- monoclinic ordered W0.25Mo0.75S1.25Se0.75 (Pm, No. 6), uniaxial [010] strain of +1%: PBE+D3(BJ) d_max from S to its first coordination shell 2.417 Å, strain averaged over the two transverse directions -0.176 %
- hexagonal NbMoS2Se2 (P-6m2, No. 187): PBE+D3(BJ) average volume per atom 19.2 Å³/atom
- rhombohedral ordered Sn0.1Ge0.9 (R3m, No. 160): GFN1-xTB (tight binding) (remark: without LO-TO splitting) highest optical phonon frequency at Γ 248 1/cm
- pyrite-type CdSe2 (Pa-3, No. 205): DFT-PBEsol theoretical energy gap 0.56 eV
- AgO (P21/c), +1.6% biaxial strain in the (001) plane, other dimensions held: DFT-PBE lowest ω_opt(Γ) (< 0 if imaginary) 50.85 1/cm
- tetragonal Sr2HfNbO6 (P4/mmm, No. 123): DFT-PBEsol average volume per atom 13.4 Å³/atom
- trigonal copper(I) gallium oxide (CuGaO2) (P3m1, No. 156): SevenNet-0 (machine-learned potential) lowest ω_opt(Γ) (< 0 if imaginary) 57.05 1/cm
- argutite (germanium(IV) oxide): DFT-PBE a-axis length 4.486 Å, lattice parameter c 2.908 Å, ρ 5.938 g/cm3, ⟨d_NN⟩ 1.901 Å, smallest first-neighbour distance of oxygen 1.901 Å, d_max from O to its first coordination shell 1.948 Å; vs lab value: a = 4.394, c = 2.852 Å (rutile), density 6.279 g/cm³ (rutile structure, 298 K)
- trigonal HfSSe (P3m1, No. 156): PBE+D3(BJ) average volume per atom 22.9 Å³/atom
- Nd2O2Te (P-3m1): r²SCAN+D3(BJ) max. atomic spin moment m_s 2.688 μ_B
- orthorhombic ordered W0.25Mo0.75Te2 (Imm2, No. 44), uniaxial [010] strain of -1.2%: rev-vdW-DF2 average volume per atom 25.1 Å³/atom
- rhombohedral Li2CoMn3O8 (R3m, No. 160), biaxially strained by +1% in the (0001) plane: SevenNet-0 (machine-learned potential) total energy per atom referenced to zero strain 1.392 meV/atom, average in-plane normal stress (+ tensile, − compressive) 2.141 GPa
- tetragonal Sc2AlN3 (I4/mmm, No. 139), uniaxial [110] strain of +3%, laterally clamped: DFT-r2SCAN (remark: without LO-TO splitting) highest optical phonon frequency at Γ 732 1/cm
- B-Ta2O5 (C2/c), at 2 GPa: HSE06@PBE theoretical energy gap 5.06 eV; vs lab value: Ta2O5 (phase not stated) at ambient pressure: band gap 4.0 eV
- tetragonal SrAl2ZrO6 (P4/mmm, No. 123): DFT-PBEsol average volume per atom 10.0 Å³/atom
- trigonal Al3Sb2As (P3m1, No. 156): DFT-PBE lowest ω_opt(Γ) (< 0 if imaginary) 47.12 1/cm
- zinc monoxide (ZnO), uniaxial [1-100] strain of +2%: DFT (LDA) lowest ω_opt(Γ) (< 0 if imaginary) 89.81 1/cm
- trigonal GaAlNP (P3m1, No. 156): DFT-PBE lowest ω_opt(Γ) (< 0 if imaginary) 75.76 1/cm
- Fe7O8 (R-3m), -4.5% uniaxial strain along [0001]: DFT-PBEsol net spin moment 0.27 μB per atom
- InS (P63/mmc), on the lattice of InSe: r²SCAN+rVV10+SOC C13 1.57 GPa, C33 3.80 GPa, C44 5.79 GPa, ν_VRH 0.142
- hexagonal lanthanum oxysulphide, biaxially strained by +2.4% in the (10-10) plane: DFT-PBE (remark: doubtful) electron band mass 1.13 m0
- monoclinic manganese thiochromite (MnCr2S4) (C2/m, No. 12), uniaxial [010] strain of +2.4%: CHGNet 0.3.0 (machine-learned potential) average volume per atom 17.8 Å³/atom; vs lab value: unstrained MnCr2S4 (Fd-3m): volume 18.45 Å³/atom (diffraction)
- alpha-PbO2-type tin(IV) oxide (Pbcn, No. 60): DFT-HSE06 theoretical lowest direct band-gap energy E_dir 3.066 eV; vs lab value: SnO2 (Pbcn): band gap 3.74 eV (film, optical transmission)
- MnFe3Co2Ni2 (Fmmm): DFT-r2SCAN net spin moment 2.24 μB per atom
- LuScTa2O8 (P2): rSCAN formation energy -3.54 eV per atom
- tetragonal GeInSbSe4 (I-4m2, No. 119), at the lattice parameters of GeBiSbSe4: DFT-PBEsol ⟨d_NN⟩ 2.811 Å, average distance from the In site to its 6 nearest neighbors 2.838 Å
- δ-Pd2Al3, biaxially strained by -1.5% in the (11-20) plane: DFT-PBEsol average volume per atom 15.5 Å³/atom
- rhombohedral ordered LiTa0.5Nb0.5O3 (R3, No. 146), biaxially strained by +0.8% in the (0001) plane: HSE06@PBE theoretical lowest direct band-gap energy E_dir 5.568 eV
- orthorhombic SiCN2H5BrCl2 (Pmm2, No. 25), pressure: 2 GPa: rev-vdW-DF2 a-axis length 5.313 Å, unit-cell edge length b 5.646 Å, lattice parameter c 5.525 Å, ρ 2.244 g/cm3, ⟨d_NN⟩ 1.499 Å, smallest first-neighbour distance of carbon 1.090 Å
- wurtzite GaAs (P63mc): DFT-r2SCAN bulk modulus B 74 GPa; vs lab value: GaAs (zincblende, F-43m): bulk modulus 74.8 GPa
- tetragonal titanium(IV) oxide (TiO2) (P4_2/mnm, No. 136), at the lattice parameters of SnO2: MACE-MPA-0 (machine-learned potential) arithmetic mean of the Voigt and Reuss shear moduli 63.96 GPa, VRH Young's modulus 153.5 GPa, C11 123.9 GPa, C12 25.19 GPa, C13 82.04 GPa, C33 240.8 GPa; vs lab value: unstrained TiO2 (P42/mnm): shear modulus 111.5 GPa (polycrystal, 298 K, density 4250 kg/m3, read from graph); unstrained TiO2 (rutile, P42/mnm): Young's modulus 290 GPa, C11 271.4 GPa (single crystal, 298 K, adiabatic), C12 176 GPa (single crystal, 293 K), C13 149.57 GPa (single crystal, 298 K), C33 483.95 GPa (single crystal, 298 K)
- trigonal In2AlAs3 (P3m1, No. 156): PBE0 theoretical energy gap 1.37 eV